We ran HSE06 on zinc-blende indium monoantimonide (space group F4̄3m, cubic) and found that its theoretical E_gap is 0.29 eV. Experiment gives it a band gap of 0.18 eV (zincblende, 298 K).
We ran r2SCANh on dolomite-type BaB₂TiO₆ and found that its theoretical E_gap is 3.92 eV.
We ran HSE06 on MoSi2C3 (space group Imm2) and found that its theoretical E_gap is 0.00 eV.
When KAuH2 (space group Immm) is calculated with HSE06, the theoretical E_gap is 1.43 eV.
When orthorhombic NbRu₃ (space group Pmm2, orthorhombic) is calculated with HSE06, the theoretical E_gap is 0.00 eV. Experiment gives NbRu3 (phase not stated) a band gap of 0 eV (a metal, no gap).
We ran LC-ωPBE on triclinic HfZrTaNb₅S₁₂ (space group P1, triclinic) and found that its theoretical E_gap is 5.67 eV.
We ran rVV10 on trigonal ScGeTe₃ (space group P3̄1m, trigonal) (using the ScSiTe₃ cell parameters) and found that its theoretical E_gap is 0.18 eV.
We ran DD-RSH-CAM+SOC on monoclinic BaYBS₄ (space group C2/m, monoclinic) and found that its theoretical E_gap is 3.08 eV.
When trigonal Hf₂Zr₃N₄ (space group P3̄m1, trigonal) is calculated with HSE06, the theoretical E_gap is 0.00 eV.
We ran HSE12 on orthorhombic W₂AgRh (space group Pmm2, orthorhombic) and found that its theoretical E_gap is 0.00 eV.
We ran HISS on orthorhombic Cs₅NaH₄F₂ (space group Cmmm, orthorhombic) and found that its theoretical E_gap is 4.02 eV.
We ran PBEsol on tetragonal TiZn₂Si (space group P4/mmm, tetragonal) (under biaxial strain of -1% in the (001) plane) and found that its theoretical E_gap is 0.00 eV.
When Cs4Cu2AuAg (space group Pmm2) is calculated with HSE06 (remark: doubtful: it relaxed to a cell whose proportions differ from the given one's by over 8%), the theoretical E_gap is 0.00 eV.
We ran GW (G0W0@PBE) on trigonal GaAl₂Sb₃ (space group P3m1, trigonal) and found that its theoretical E_gap is 0.97 eV.
We ran LDA on 3R-MoSSe and found that its theoretical E_gap is 0.63 eV. In experiments on MoSSe (P3m1), the optical gap is 1.78 eV (film, 1 layer, 0 K, photoluminescence of the neutral exciton).
We ran r2SCAN on orthorhombic ZnZr₃ (space group Cmcm, orthorhombic) (using the MgZr₃ cell parameters) and found that its theoretical E_gap is 0.00 eV.
We ran MVS on orthorhombic AgHS (space group Aem2, orthorhombic) (under biaxial strain of +0.75% in the (100) plane) and found that its theoretical E_gap is 2.48 eV.
We ran BEEF-vdW on SrIn4 (space group I4/mmm) and found that its theoretical E_gap is 0.00 eV.
When rhombohedral In₆GaPAs₆ (space group R3m, rhombohedral) is calculated with PBEsol, the theoretical E_gap is 0.00 eV.
When tetragonal Al₂Se₅ (space group I4/m, tetragonal) (uniaxially strained by -2% along [100]) is calculated with SOGGA11-X, the theoretical E_gap is 3.87 eV.
When orthorhombic NaLi₂Se₃S₆ (space group Imm2, orthorhombic) is calculated with HSE06, the theoretical E_gap is 0.00 eV.
We ran PBEsol+DMFT on alpha-TiCr₂ and found that its theoretical E_gap is 0.00 eV.
We ran PBEsol on hexagonal CuZnGa (space group P6̄2m, hexagonal) (using the IrZnGa cell parameters) and found that its theoretical E_gap is 0.00 eV.
When orthorhombic LiMgInO₃ (space group Imm2, orthorhombic) is calculated with HSE06, the theoretical E_gap is 4.18 eV.